a (0001)-oriented dhcp Ag surface (slab thickness = 4.7 Å) was studied in DFT-LDA (remark: doubtful), where its density of electronic states g(E) within roughly 0.2 eV on either side of the Fermi level equals 0.296 states/eV per atom.
CrB-type CaSi in Cmcm, #63 was studied in DFT-LDA, where its density of electronic states g(E) within roughly 0.2 eV on either side of the Fermi level equals 0.484 states/eV per atom.
a (100)-oriented Zr4PtZn surface in C2/m, #12 (slab thickness = 5.4 Å) was studied in DFT (PBEsol), where its density of electronic states g(E) within roughly 0.2 eV on either side of the Fermi level equals 1.454 states/eV per atom.
Within r²SCAN+D4, a (111)-oriented L12 MgAg3 surface (slab thickness = 9.4 Å) (remark: doubtful) is found to have a density of electronic states g(E) within roughly 0.2 eV on either side of the Fermi level of 0.344 states/eV per atom.
Within AM05, the (110) surface of YSc2N3 in I4/mmm (9.3 Å film) is found to have a density of electronic states g(E) within roughly 0.2 eV on either side of the Fermi level of 0.017 states/eV per atom.
A sheet of WReSe4 in P-1 (1 layer) was studied in DFT (PBE), where its density of electronic states g(E) within roughly 0.2 eV on either side of the Fermi level equals 0.243 states/eV per atom.
Within rev-vdW-DF2, CrSbS3 in P3m1, #156 is found to have a density of electronic states g(E) within roughly 0.2 eV on either side of the Fermi level of 0.440 states/eV per atom, a spin polarisation near the Fermi level of 92.15 % and a maximum site-projected spin moment of 2.883 μ_B. When CrSbS3 (Pnma) is measured, the ordered moment is 2.37 μB (for Cr, neutron powder diffraction).
The (11-20) surface of Ba2N in R-3m (7.9 Å film) was studied in DFT (PBEsol) (remark: doubtful), where its density of electronic states g(E) within roughly 0.2 eV on either side of the Fermi level equals 0.388 states/eV per atom.
A (0001)-oriented film of CoCu2 (t_film ≈ 13 Å, surface ∥ parent {111}_cubic, outermost Cu → Mg) was studied in DFT (PBE), where its density of electronic states g(E) within roughly 0.2 eV on either side of the Fermi level equals 0.713 states/eV per atom, its spin polarisation near the Fermi level equals -44.58 % and its maximum site-projected spin moment equals 1.634 μ_B.
The (100) surface of WMoN2 in Imm2 (7.2 Å film) was studied in DFT (PBE), where its density of electronic states g(E) within roughly 0.2 eV on either side of the Fermi level equals 0.647 states/eV per atom.
a (100)-oriented CoNiSi4 surface in C2/m, #12 (slab thickness = 6.2 Å) was studied in r²SCAN+rVV10 (remark: doubtful: the k-mesh, or the interpolation on it, may be too coarse), where its density of electronic states g(E) within roughly 0.2 eV on either side of the Fermi level equals 0.222 states/eV per atom.
a (10-10)-oriented FeBC surface in P6_3mc, #186 (slab thickness = 9.4 Å) was studied in DFT-LDA, where its density of electronic states g(E) within roughly 0.2 eV on either side of the Fermi level equals 0.632 states/eV per atom, its spin polarisation near the Fermi level equals -47.02 % and its maximum site-projected spin moment equals 2.433 μ_B.
Within DFT (PBEsol), the (001) surface of ZrAs2 in Pnma (4.5 Å film) (remark: doubtful) is found to have a density of electronic states g(E) within roughly 0.2 eV on either side of the Fermi level of 0.135 states/eV per atom.
a (10-10)-oriented Zr2AlN MAX phase surface (slab thickness = 8.4 Å) was studied in DFT (PBEsol), where its density of electronic states g(E) within roughly 0.2 eV on either side of the Fermi level equals 0.710 states/eV per atom.
ScRuGe in P-62m, #189 was studied in DFT-LDA, where its density of electronic states g(E) within roughly 0.2 eV on either side of the Fermi level equals 0.306 states/eV per atom.
Within DFT (PBEsol), a (11-20)-oriented HfMoN2 surface in P-6m2, #187 (slab thickness = 5.9 Å) is found to have a density of electronic states g(E) within roughly 0.2 eV on either side of the Fermi level of 0.647 states/eV per atom.
Within r²SCAN+D3(BJ), a sheet of O1-CoO2 in P-3m1 (4 layers) is found to have a density of electronic states g(E) within roughly 0.2 eV on either side of the Fermi level of 0.658 states/eV per atom, a spin polarisation near the Fermi level of -96.96 % and a maximum site-projected spin moment of 0.718 μ_B.
Within DFT (PBE), the (10-10) surface of Pd5Ni in P-3m1 (4.8 Å film) is found to have a density of electronic states g(E) within roughly 0.2 eV on either side of the Fermi level of 1.803 states/eV per atom, a spin polarisation near the Fermi level of -29.49 % and a maximum site-projected spin moment of 0.959 μ_B.
a (001)-oriented BaPtAs surface in P2_13, #198 (slab thickness = 10.1 Å) was studied in DFT (PBEsol), where its density of electronic states g(E) within roughly 0.2 eV on either side of the Fermi level equals 0.432 states/eV per atom.
A (110)-oriented film of AgSc (about 7 Å thick, with magnesium in place of the outermost scandium) was studied in DFT (PBE), where its density of electronic states g(E) within roughly 0.2 eV on either side of the Fermi level equals 0.661 states/eV per atom.
Within DFT (PBE), a sheet of HfZrSe2Te2 in C2/m (1 layer) (remark: doubtful) is found to have a density of electronic states g(E) within roughly 0.2 eV on either side of the Fermi level of 0.195 states/eV per atom.
An atomically thin sheet of HfSeTe in P3m1, #156 (thickness 1 layer) was studied in DFT-LDA, where its density of electronic states g(E) within roughly 0.2 eV on either side of the Fermi level equals 0.242 states/eV per atom.
Within r²SCAN+rVV10, TaWS2Te2 in Cm, #8 is found to have a density of electronic states g(E) within roughly 0.2 eV on either side of the Fermi level of 0.567 states/eV per atom.
Within DFT (PBEsol), a (111)-oriented Al surface (slab thickness = 7.0 Å) (remark: doubtful) is found to have a density of electronic states g(E) within roughly 0.2 eV on either side of the Fermi level of 0.356 states/eV per atom.